DFT results

When CaMgO₂ (space group Pmmn, No. 59) is calculated with DFT (r2SCAN), the cell volume per atom is 11.6 Å³ per atom.
When SrAg₂F₈ (space group I422, No. 97) is calculated with DFT (r2SCAN), the cell volume per atom is 15.9 Å³ per atom.
In the lab, KAs4O6I (P6/mmm) shows a volume of 18.35 Å³/atom (diffraction). We ran r2SCAN+rVV10 on KAs₄O₆I (space group P6/mmm, No. 191) and found that its cell volume per atom is 18.1 Å³ per atom.
We ran DFT (r2SCAN) on Na₂MgGeO₄ (space group Pc, No. 7) and found that its cell volume per atom is 13.3 Å³ per atom.
We ran r2SCAN+U on CaCo₃V₄O₁₂ (space group P1, No. 1) and found that its cell volume per atom is 9.9 Å³ per atom.
When Ba₄Mn₃HfO₁₂ (space group R3̄m, No. 166) is calculated with r2SCAN+U, the cell volume per atom is 13.3 Å³ per atom.
Measurements on Na3Ca2TaO6 (Fddd) find a volume of 12.81 Å³/atom (298 K, diffraction). We ran DFT (r2SCAN) on Na₃Ca₂TaO₆ (space group Fddd, No. 70) and found that its cell volume per atom is 12.7 Å³ per atom.
When SrTe2 (space group I4/mcm) is calculated with r2SCAN+rVV10, the cell volume per atom is 34.5 Å³ per atom.